DFT results

r²SCAN run on Ge3TeS2 (space group No. 62) finished: V/N = 25.3 Å³ per atom
r2SCAN+rVV10 run on TlI-type silver chloride finished: V/N = 19.8 Å³ per atom; vs experimental value: AgCl (Fm-3m): volume 21.33 Å³/atom (diffraction)
LDA run on LiThCuP2 (space group No. 156) finished: net magnetic moment μ = 0.00 μB per atom
r2SCAN+rVV10 run on TbOBr (space group No. 129), temperature: 300 finished: largest principal value of the lattice thermal conductivity tensor at 300 K from r²SCAN with van der Waals interactions = 10.1 W/m·K, isotope-pure κph at T = 300 K, averaged over directions (BTE, r2SCAN) = 7.18 W/m·K, four-phonon contribution to the total scattering rate of heat-carrying phonons at 300 K (BTE, r2SCAN) = 12 %, r2SCAN BTE mean free path Λ50 at 50% thermal conductivity accumulation at 300 K = 20.0 nm
r²SCAN run on ScZrP2 (space group No. 123) finished: mass per unit volume = 4.43 g/cm³, energy above the convex hull of competing phases = 7 meV/atom, cohesive energy = 5.75 eV per atom, Fermi-level density of states = 0.33 per eV per atom
r²SCAN run on Li2SrSi (space group Pmmn) finished: V/N = 22.7 Å³ per atom
GGA-PBE run on ScCu4Zn (space group No. 216), wavelength: 633, thickness: 10 finished: chroma = 7, solar-weighted absorptance of a planar surface = 35 %, visible light transmission (VLT) at 10 nm film thickness = 26 %, hyperbolic bandwidth = 0.00 eV, difference in reflectivity between polarization directions at a wavelength of 633 nm = 0 points, mean absorption cross section per unit volume of a small sphere in water at wavelengths from 400 to 700 nm = 17.4 μm² per μm³
r2SCAN+rVV10 run on AlCl3 (space group C2/m) finished: V/N = 22.1 Å³ per atom; vs experimental value: volume 22.09 Å³/atom (diffraction)
r²SCAN run on NaBiTi2O6 (space group Amm2) finished: calculated minimum vertical gap between the valence and conduction bands = 3.04 eV; vs experimental value: Na0.5Bi0.5TiO3 (alloy, R3c): optical gap 3.03 eV (ceramic, direct-gap Tauc plot, UV-visible Tauc plot)
r2SCAN+rVV10 run on RbAuP (space group No. 64) (remark: without LO-TO splitting) finished: top zone-centre optical mode = 421 cm^-1
r2SCAN+rVV10 run on ordered PbI1.5Br0.5 (space group No. 31) finished: calculated minimum vertical gap between the valence and conduction bands = 2.79 eV
BSE on r2SCAN run on CNOF5 (space group No. 8) finished: nitrogen K-edge XANES linear dichroic signal = 24.223 Mb, BSE core-exciton binding energy of the first N K-edge peak = 10 eV
r2SCAN+rVV10 run on BaIrIn2 (space group No. 63) finished: hyperbolic bandwidth = 0.00 eV, chroma = 5, L* = 75, red–green coordinate a* = 3, CIE 1976 colour parameter b* = 4, minimum ħω_p over polarizations = 2.59 eV
r²SCAN run on LuYAg2S4 (space group No. 44) finished: high-frequency dielectric constant ε∞ (r2SCAN) = 7.01
the Wannier-Mott model (on r2SCAN's masses and permittivity) run on Zn2In2N3F (space group P-4m2) finished: exciton radius in the hydrogenic Wannier-Mott model = 60.6 Å, Wannier-Mott exciton binding energy = 0.017 eV
r²SCAN run on sodium nitrate (space group No. 9) finished: maximum electromechanical coupling coefficient k_t² = 4.4 %, highest longitudinal piezoelectric charge constant = 12.8 pC/N, maximum longitudinal piezoelectric constant e33 = 0.33 C/m², highest longitudinal piezoelectric g constant = 254.4 mV m/N, hydrostatic charge constant (dh) = 5.6 pC/N, highest piezoelectric charge constant in shear = 21.2 pC/N